Computed values

Ba2BiNbO6 [Pmm2] by DFT-LDA -> calculated energy band gap 1.36 eV; vs lab value: Ba2BiNbO6 (double perovskite, R-3): band gap 2.8 eV (film, 300 K, UV-vis-NIR absorption)
AgAlTe$_2$ [I$\bar{4}$2d, no. 122], uniaxial [100] strain of -1.5% by DFT-LDA -> strain energy 0.700 meV/atom, axial stress under uniaxial loading (tensile positive) -0.505 GPa
MnZn$_3$ [P4/mmm, no. 123] by vdW-DF2 -> calculated energy band gap 0.00 eV
CuZnW$_2$O$_8$ [P2, no. 3] by GGA-PBEsol (remark: doubtful) -> D(E) averaged from about 0.4 eV below to about 0.4 eV above E$_F$ 0.321 states/eV per atom
MgMn [Pm$\bar{3}$m, no. 221], cell parameters taken from LiMg by GGA-PBEsol -> magnetic moment per atom 1.92 μ_B/atom
β-Li$_3$N [P6$_3$/mmc, no. 194], (10$\bar{1}$0)-plane biaxial strain: +2.25% by DFT-LDA (remark: without LO-TO splitting) -> highest Γ-point phonon frequency 621 1/cm
Mn$_2$BiBr [P3m1, no. 156] by PET-OMat-S (machine-learned potential) (remark: doubtful: it relaxed to a cell whose proportions differ from the given one's by over 8%) -> minimum optical phonon frequency ω$_{min}$ at the Γ point (imaginary modes negative) 17.43 1/cm
Sc4AlBN6 [P3m1] by r²SCAN -> electron effective mass 0.35 mₑ